DFT results

monoclinic Ba2S3 in P2_1/c
functional: r²SCAN
formation energy from the elements: -1.9 eV atom⁻¹

triclinic PtSi3P2 in P1
functional: r²SCAN
formation energy from the elements: -0.5 eV atom⁻¹

monoclinic Cd2P3Cl in C2/c
functional: HSE06
formation energy from the elements: -0.5 eV atom⁻¹

Ag2CdSnSe3S in Cm
functional: r²SCAN+rVV10
formation energy from the elements: -0.4 eV atom⁻¹

monoclinic Rh2Ba8H in C2/m
functional: r²SCAN+rVV10
formation energy from the elements: -0.2 eV atom⁻¹

c-BP
functional: r²SCAN
formation energy from the elements: -0.5 eV atom⁻¹
experiment: formation enthalpy -115.5 kJ/mol, or -0.5985 eV/atom (cubic, 298 K)

rhombohedral InLi3Ge in R3m
functional: r²SCAN+rVV10
formation energy from the elements: -0.3 eV atom⁻¹

La3Al2 in P42/mnm
functional: r²SCAN
formation energy from the elements: -0.3 eV atom⁻¹

monoclinic Cu2Th3Ge4 in C2/m
functional: r²SCAN
formation energy from the elements: -0.7 eV atom⁻¹

tetragonal PbYb in P4/mmm
functional: r²SCAN
formation energy from the elements: -0.6 eV atom⁻¹
experiment: formation enthalpy -130 kJ/mol (300 K, direct synthesis calorimetry)

delafossite AgLuO2
functional: r²SCAN
formation energy from the elements: -2.5 eV atom⁻¹

BaGeTeO6 in P-6c2
functional: r²SCAN+rVV10
formation energy from the elements: -2.0 eV atom⁻¹

rhombohedral La4P3Br in R-3m
functional: r²SCAN
formation energy from the elements: -1.8 eV atom⁻¹

Cu8Ge in I4/mmm
functional: revTPSS
formation energy from the elements: 0.0 eV atom⁻¹

tetragonal HgCu2O4 in I4_1/a
functional: r²SCAN+U
formation energy from the elements: -0.5 eV atom⁻¹

tetragonal Ga4ZnV5 in P4/mmm
functional: r²SCAN
formation energy from the elements: -0.3 eV atom⁻¹